First-principles data

PBEsol+D3(BJ) gives CuInTe2 (I-42d) a cell volume per atom of 28.4 Å^3/atom. As measured, it has a volume of 29.33 Å³/atom (diffraction).
PET-OMat-S (machine-learned potential) gives ordered Ga0.5Al0.5Sb (P3m1, no. 156) a cell volume per atom of 30.1 Å^3/atom.
CHGNet 0.3.0 (machine-learned potential) predicts that fcc VH2 has a cell volume per atom of 6.1 Å^3/atom. In experiments on it, the volume is 6.49 Å³/atom (diffraction).
PET-OMAD-S (machine-learned potential) predicts that Sn2Cd6Se7Te (Pm, no. 6) has a cell volume per atom of 23.9 Å^3/atom.